DFT results

monoclinic CaFeTaO$_{5}$ (C2/c, No. 15) / HSE / calculated band gap: 4.3 eV
monoclinic La$_{4}$Pt$_{2}$Ga$_{5}$ (P2/m, No. 10) / r²SCAN / colour CIELAB (L*): 79 / colour CIELAB (a*): 2 / colour CIELAB (b*): 6 / colour CIELAB (C*): 6
tetragonal BaCuAmO$_{2}$(BO$_{3}$) (P4bm, No. 100) / r²SCAN shifted to the HSE06 gap / refractive index at long wavelengths: 2.20 / electronic permittivity: 4.83 / refractive index at 589 nm: 2.41 / birefringence at long wavelengths: 0.397 / birefringence at 589 nm: 0.650 / onset of direct absorption at 1 per μm: 2.55 eV
C8H7CuF3N4O4S (Cc) / HSE / calculated band gap: 4.5 eV
Pu2Rh2In (P4/mbm) / r²SCAN / mean Bader basin volume (Pu): 20.4 Å³ / mean Bader basin volume (Rh): 21.2 Å³ / mean Bader basin volume (In): 23.2 Å³
orthorhombic Ce$_{3}$Ni$_{2}$Si$_{8}$ (Cmmm, No. 65) / r²SCAN / volume: 17 Å³ per atom; vs experiment: volume 17.04 Å³/atom (diffraction)
rhombohedral MgPTe$_{3}$ (R$\bar{3}$, No. 148) / r²SCAN / r2SCAN gap without the coupling: 1.40 eV
K2DyBiSe4 (P2/m) / r²SCAN+rVV10 / electron effective mass: 0.38 electron masses
orthorhombic NaRu$_{2}$O$_{4}$ (Pnma, No. 62) / r²SCAN / electrons per atom (filled shells, Ru 4d): 6.1 / band centre from the Fermi level (filled shells, Ru 4d): -3.33 eV / electrons per atom (filled shells, O 2p): 4.9 / band centre from the Fermi level (filled shells, O 2p): -5.31 eV
RhGeSbO6 (P-31c) / HSE / calculated least direct gap: 2.90 eV / calculated band gap with spin-orbit coupling: 2.82 eV / calculated least direct gap with spin-orbit coupling: 2.92 eV
triclinic Mg$_{8}$V$_{5}$O$_{16}$ (P1, No. 1) / r²SCAN+U / electron density of states mass: 24 m_e / effective density of conduction states at 300 K: 2.9e+21 per cm³ / distance to the next conduction band of its spin: 0.17 eV / hole density of states mass: 21 m_e / effective density of valence states at 300 K: 2.4e+21 per cm³ / distance to the next valence band of its spin: 0.01 eV
KTlSe (P21/m) / r²SCAN+rVV10 / electrons per atom (filled shells, K 3p): 6.0 / band centre from the valence band top (filled shells, K 3p): -13.98 eV / electrons per atom (filled shells, Tl 6s): 1.8 / band centre from the valence band top (filled shells, Tl 6s): -4.92 eV / electrons per atom (filled shells, Tl 6p): 1.2 / electrons per atom (filled shells, Se 4p): 4.9
rhombohedral Nb$_{3}$V$_{3}$Sb$_{2}$ (R32, No. 155) / r²SCAN / plasma frequency: 1.71 eV / rms Fermi velocity: 2.13 ×10⁵ m/s / resistivity times mean free path: 39.4 ×10⁻¹⁶ Ω m² / lowest plasma frequency: 1.69 eV / highest plasma frequency: 1.75 eV / resistivity times mean free path along best axis: 38.5 ×10⁻¹⁶ Ω m²
tetragonal BaMg$_{2}$Pb$_{2}$ (P4/nmm, No. 129) / r²SCAN / states at the Fermi level per eV per atom of its element (Ba 5d): 0.17 / states at the Fermi level per eV per atom of its element (Pb 6s): 0.034 / states at the Fermi level per eV per atom of its element (Pb 6p): 0.44
orthorhombic K$_{2}$Fe$_{2}$O(C$_{2}$O$_{4}$)$_{2}$Cl$_{2}$·4H$_{2}$O (Fdd2, No. 43) / r²SCAN+U+rVV10 / mean spins with what they induce (Fe): 5 μB
NaClO4·2H2O (P-1) / r²SCAN+rVV10 / gap slope with pressure: 127 meV/GPa / calculated gap slope with log volume: -2.26 eV / calculated least direct gap slope with log volume: -2.70 eV / hydrostatic bulk modulus: 17.8 GPa
tetragonal LaScRuGe$_{2}$ (I$\bar{4}$m2, No. 119) / r²SCAN / shear modulus: 48.1 GPa / Young's modulus: 125 GPa / Poisson ratio: 0.30 / density: 7.02 g/cm³ / hydrostatic bulk modulus: 106 GPa / universal anisotropy index: 0.86
tetragonal ScPd$_{4}$Zn$_{5}$ (P4/mmm, No. 123) / r²SCAN / field gradient Vzz (Sc): -0.80 ×10²¹ V/m² / field gradient's asymmetry (Sc): 0.00 / quadrupole coupling size (Sc): 4.28 MHz / highest NQR line (Sc): 0.917 MHz
LaBiO2Te (I4mm) / r²SCAN / nearest neighbours (Bi–O): 2.33 Å / nearest neighbours (La–O): 2.40 Å / nearest neighbours (La–Te): 3.48 Å
orthorhombic SrNi$_{6}$Sn$_{6}$ (Immm, No. 71) / r²SCAN / states at Fermi level with spin-orbit coupling: 0.59 per eV per atom
orthorhombic WPd$_{3}$ (Pmmn, No. 59) / r²SCAN / wavelength (dip in reflectance): 620 nm / reflectance (dip in reflectance): 59 %
trigonal CsYMgI$_{6}$ (P312, No. 149) / r²SCAN+rVV10 / calculated band gap: 3.6 eV
monoclinic Cu$_{2}$C$_{2}$N$_{3}$H$_{2}$Br$_{2}$ (C2/c, No. 15) / r²SCAN / nearest neighbours (C–H): 1.08 Å / nearest neighbours (C–N): 1.32 Å / nearest neighbours (Cu–N): 1.93 Å / nearest neighbours (Cu–Br): 2.37 Å
tetragonal ZrTiCu (I4mm, No. 107) / r²SCAN / formation energy: -0.1 eV per atom